{"formula": "Sr₂TiO₄", "sg": "Fmmm", "case": "neutral titanium vacancy (VTi), under -2% of biaxial strain in the (110) plane (on the ordered crystal's own axes), 35-atom cell, from the pure elements", "xc": "PET-OMat-S (machine-learned potential)", "formation energy [eV]": 14.2}
{"formula": "(101̄0)-oriented ZnO surface", "case": "5.7 Å film", "xc": "vdW-DF-cx", "remark": "doubtful: it includes the strain energy of another functional's geometry", "surface energy [J/m²]": 1.0}
{"formula": "Mg2Zn3O5", "sg": "R3m", "xc": "MACE-MPA-0 (machine-learned potential)", "elastic constant C44 [GPa]": 38.00, "Poisson's ratio (Hill average)": 0.339}
{"formula": "α-SnSe", "sg": "Pnma", "case": "sheet, 2 layers", "xc": "PBE0@PBE", "electron affinity [eV]": 3.0, "measured": "SnSe (orthorhombic (GeS-type, Pnma)): electron affinity 4.03 eV ((100) face, photoemission plus optical absorption)"}
{"formula": "CdZnSSe", "sg": "P3m1", "case": "neutral cadmium on the sulfur site (CdS), 36-atom cell, from the pure elements", "xc": "PBE+D3(BJ)", "remark": "doubtful: it includes the strain energy of another functional's geometry", "formation energy [eV]": 4.1}
{"formula": "TaSiC₂", "sg": "P3m1", "xc": "PET-OMAD-S (machine-learned potential)", "bulk modulus [GPa]": 208}
{"formula": "ZnSb₂O₄", "sg": "P4₂/mbc", "case": "cadmium substitutional on zinc (CdZn), 1 in 4", "xc": "revPBE+D3(BJ)", "substitution energy [eV]": 1.0}
{"formula": "A15 V₃Ga", "xc": "PBE", "remark": "doubtful", "net magnetic moment [μB per atom]": 0.2}
{"formula": "ordered Sn₀.₅Ge₀.₅O₂", "sg": "Pmn2₁", "case": "neutral germanium vacancy (VGe), 24-atom cell", "xc": "PBEsol", "mean outward shift of the defect site's first shell of neighbours [Å]": 0.123, "largest shift of a host atom [Å]": 0.315}
{"formula": "(112̄0)-oriented Al₃PAs₂ surface", "sg": "P3m1", "case": "4.0 Å film", "xc": "r2SCAN", "electron affinity [eV]": 3.6}
{"formula": "CdZnTe2", "sg": "P-4m2", "xc": "PBEsol", "computed widest gap near the Fermi level [eV]": 0.827, "computed gap between filled and empty levels [eV]": 0.827}
{"formula": "RuMnO₄", "sg": "Cmmm", "xc": "MACE-MPA-0 (machine-learned potential)", "shear modulus (Hill average) [GPa]": 36.06, "Young's modulus (Hill average) [GPa]": 97.00, "Poisson's ratio (Hill average)": 0.345, "longitudinal speed of sound in a polycrystal [km/s]": 5.237, "transverse speed of sound in a polycrystal [km/s]": 2.547, "elastic Debye temperature [K]": 383.7}